DFT-r2SCAN run on orthorhombic Se2TeY2 (Immm, #71) finished: volume = 32.2 Å³ per atom
DFT-r2SCAN run on Rb4Cu3AuO8 (Cm) finished: volume = 20.1 Å³ per atom
r2SCAN+D3(BJ) run on triclinic S4Se4Sn2TiZr (P-1, #2) finished: volume = 24.0 Å³ per atom
DFT-r2SCAN run on LaPt2B2C (I4/mmm) finished: volume = 13.5 Å³ per atom
DFT-HSE06 run on orthorhombic BaCu2Ge6Sr (Amm2, #38) finished: volume = 20.7 Å³ per atom
DFT-r2SCAN run on Pt2NiSi4 (R-3m) finished: volume = 14.9 Å³ per atom
DFT-PBEsol run on orthorhombic FeLiO2 (Cmcm, #63) (remark: doubtful) finished: volume = 9.1 Å³ per atom
DFT-r2SCAN run on rhombohedral O2RbTm (R-3m, #166) finished: volume = 16.6 Å³ per atom [experiment: volume = 16.57 Å³/atom (diffraction)]